First-principles data

1. TaNbO5 (space group Pmn21), (100) surface, 9.6 Å film: HSE06@PBE conduction band minimum below the vacuum level 3.2 eV
2. ZnAl2P2I2, sheet: PBE+D3(BJ) (remark: doubtful) conduction band minimum below the vacuum level 3.3 eV
3. rutile SnO2, (001) surface plane, t_film = 8.0 Å: HSE06@PBE conduction band minimum below the vacuum level 5.6 eV [measured: SnO2 (P42/mnm): electron affinity 4.8 eV]
4. Al4PAsSb2 (space group Cm), (010) surface plane, t_film = 10.4 Å: MS2 conduction band minimum below the vacuum level 4.4 eV
5. chalcopyrite AgGaS2 (space group I-42d), (110) surface, 4.1 Å film: PBE0@PBE conduction band minimum below the vacuum level 3.3 eV
6. Sn3S2Se4 (space group Cm), sheet, thickness 1 layer: HSE06@PBE (remark: doubtful) conduction band minimum below the vacuum level 4.9 eV
7. CuInP2Se6 (space group P-31c), sheet, 1 layer: PBE+D3(BJ) conduction band minimum below the vacuum level 4.4 eV
8. Bi2Sb4Te9, sheet: DFT (PBE) conduction band minimum below the vacuum level 4.4 eV
9. B6PN5, sheet: r2SCANh conduction band minimum below the vacuum level 1.4 eV
10. ordered Cd0.5Zn0.5Te (space group I-42d), (110) surface plane, t_film = 11.1 Å: r2SCAN meta-GGA conduction band minimum below the vacuum level 3.4 eV
11. MoSSe (space group C2/m), sheet, 2L: rev-vdW-DF2 conduction band minimum below the vacuum level 4.3 eV
12. HgMg3S3Se (space group P3m1), (11-20) surface plane, t_film = 8.3 Å: DFT (PBE) conduction band minimum below the vacuum level 4.0 eV
13. BaScO2I (space group Cmcm), (100) surface plane, t_film = 12.1 Å: r2SCAN+D3(BJ)-ATM conduction band minimum below the vacuum level 4.2 eV
14. MgPbO2 (space group P4mm), sheet, 1 layer: DFT-LDA (remark: doubtful) conduction band minimum below the vacuum level 2.4 eV
15. In2AlAs3 (space group P3m1), (11-20) surface, 8.5 Å film: HSEsol conduction band minimum below the vacuum level 3.9 eV
16. CdTe, (110) surface plane, t_film = 11.4 Å: revPBE conduction band minimum below the vacuum level 3.5 eV [measured: CdTe (F-43m): electron affinity 4.28 eV]